formula & space group & system & theory & remark & result & measured \\
\hline
trigonal ScAlN$_{2}$ & P3m1 & - & r2SCAN meta-GGA & - & hole mass (harmonic mean over directions) 2.887 m_e & - \\
Bi$_{2}$SbAsSe$_{3}$Te$_{3}$ & - & two-dimensional structure, strained +1% along both in-plane axes & DFT (PBEsol) & doubtful & hole mass (harmonic mean over directions) 0.484 m_e & - \\
monoclinic SnGeBi$_{4}$S$_{8}$ & C2/m & - & GLLB-SC & doubtful & hole mass (harmonic mean over directions) 0.551 m_e & - \\
monoclinic B$_{6}$N$_{5}$P & Cm & under biaxial strain of -2% in the (010) plane & GFN1-xTB (tight binding) & - & hole mass (harmonic mean over directions) 0.608 m_e; energy relative to the unstrained cell 14.77 meV/atom; mean in-plane stress, positive in tension -17.75 GPa & - \\
CsSnClI2 & Pmmm & - & PBE+D3(BJ) & - & hole mass (harmonic mean over directions) 0.353 m_e; shear modulus (Hill average) 7.85 GPa; Young's modulus (Hill average) 20.85 GPa; Poisson's ratio (Hill average) 0.328; longitudinal speed of sound in a polycrystal 2.667 km/s & - \\
PtPdSe$_{2}$S$_{2}$ & - & two-dimensional structure, strained -0.8% along both in-plane axes & AM05 & doubtful & hole mass (harmonic mean over directions) 0.864 m_e & - \\
rhombohedral GeSb$_{2}$S$_{4}$ & R3m & -0.5% uniaxial strain parallel to [0001] & DFT-LDA & doubtful: the gap is so narrow that the bands may be inverted & hole mass (harmonic mean over directions) 0.160 m_e & - \\
trigonal Mg$_{2}$Zn$_{2}$Se$_{3}$Te & P3m1 & - & DFT-LDA & - & hole mass (harmonic mean over directions) 0.409 m_e & - \\
orthorhombic SiCO$_{4}$ & C222$_{1}$ & -2.4% uniaxial strain parallel to [001] & DFT (PBEsol) & - & hole mass (harmonic mean over directions) 1.905 m_e; energy relative to the unstrained cell 2.168 meV/atom; uniaxial stress, positive in tension -2.371 GPa & - \\
MoCrO6 & Pm & - & PBE+D3(BJ) & doubtful & hole mass (harmonic mean over directions) 2.213 m_e & - \\
rhombohedral AgTaN$_{2}$ & R-3m & - & DFT (PBEsol) & - & hole mass (harmonic mean over directions) 0.615 m_e & - \\
hexagonal GaBN$_{2}$ & P-6m2 & - & rev-vdW-DF2 & doubtful & hole mass (harmonic mean over directions) 0.528 m_e & - \\
orthorhombic La$_{3}$NbO$_{7}$ & Cmcm & -1.2% uniaxial strain parallel to [100] & r2SCAN meta-GGA & - & hole mass (harmonic mean over directions) 2.206 m_e; energy relative to the unstrained cell 1.202 meV/atom; uniaxial stress, positive in tension -2.073 GPa & - \\
hexagonal WS$_{2}$ & P6$_{3}$/mmc & -0.75% uniaxial strain parallel to [1-100] & DFT (PBE) & - & hole mass (harmonic mean over directions) 0.631 m_e & WS2 (single layer, P63/mmc): hole mass = 0.39 m_e (monolayer, film, 300 K, parabolic fit of ARPES bands) \\
orthorhombic Pb$_{3}$Zr$_{2}$TiO$_{9}$ & Amm2 & - & DFT (PBE) & - & hole mass (harmonic mean over directions) 0.599 m_e & - \\
SnHfO4 & I41/a & - & optB88-vdW & - & hole mass (harmonic mean over directions) 2.261 m_e & - \\
KNa2AuO2 & I4mm & - & PBEsol+D4 & doubtful & hole mass (harmonic mean over directions) 2.002 m_e & - \\
trigonal GaAlN$_{2}$ & P3m1 & -1.5% biaxial strain in (0001), no Poisson relaxation & DFT (PBE) & - & hole mass (harmonic mean over directions) 0.705 m_e; energy relative to the unstrained cell 7.791 meV/atom; mean in-plane stress, positive in tension -7.497 GPa & - \\
monoclinic Zn$_{10}$SSe$_{8}$Te & Cm & under biaxial strain of -3% in the (001) plane & PBE+D3(BJ) & - & hole mass (harmonic mean over directions) 0.315 m_e; energy relative to the unstrained cell 13.66 meV/atom; mean in-plane stress, positive in tension -3.242 GPa & - \\
monoclinic Pb$_{2}$STe & Pm & - & r2SCAN meta-GGA & - & hole mass (harmonic mean over directions) 0.177 m_e & - \\
Pb2YTaS6 & C2/m & - & DFT (PBE) & doubtful & hole mass (harmonic mean over directions) 0.513 m_e & - \\
trigonal LiNbO$_{3}$ & - & under biaxial strain of -3% in the (11-20) plane & DFT (PBEsol) & doubtful & hole mass (harmonic mean over directions) 2.081 m_e & - \\
trigonal SnSiC$_{2}$ & P3m1 & -3% [0001] uniaxial strain, lateral dimensions fixed & PW91 & - & hole mass (harmonic mean over directions) 0.565 m_e & - \\
monoclinic LuGaO$_{3}$ & C2/m & - & DFT (PBEsol) & - & hole mass (harmonic mean over directions) 1.152 m_e & - \\
In2GaAl3P2N4 & P1 & +2.4% biaxial strain in the (001) plane & rev-vdW-DF2 & - & hole mass (harmonic mean over directions) 0.339 m_e & - \\
monoclinic ScInN$_{2}$ & C2/m & -2.25% biaxial strain in (001), no Poisson relaxation & DFT (PBEsol) & - & hole mass (harmonic mean over directions) 0.536 m_e; mean in-plane stress, positive in tension -12.05 GPa & - \\
monoclinic Sn$_{5}$Ge$_{3}$O$_{8}$ & Cm & - & rev-vdW-DF2 & doubtful: the cell's symmetry or starting geometry may have kept it from a lower structure & hole mass (harmonic mean over directions) 1.107 m_e & - \\
monoclinic Y$_{2}$GeO$_{5}$ & C2/c & - & DFT (PBE) & doubtful & hole mass (harmonic mean over directions) 1.984 m_e & - \\
monoclinic ScAl$_{3}$O$_{6}$ & Cm & - & DFT (PBEsol) & - & hole mass (harmonic mean over directions) 0.789 m_e & - \\
SnO & - & two-dimensional structure, uniaxially strained by -1.5% along a shortest lattice vector & LDA (VWN) & doubtful & hole mass (harmonic mean over directions) 4.070 m_e & - \\
monoclinic KH$_{2}$PO$_{3}$Te & Cm & +2.4% [010] uniaxial strain, lateral dimensions fixed & DFT (PBEsol) & doubtful & hole mass (harmonic mean over directions) 1.712 m_e & - \\
trigonal Al$_{6}$P$_{5}$As & P3m1 & - & DFT (PBEsol) & - & hole mass (harmonic mean over directions) 0.381 m_e; shear modulus (Hill average) 44.49 GPa; Young's modulus (Hill average) 113.5 GPa; elastic constant C11 152.5 GPa; elastic constant C12 55.15 GPa & - \\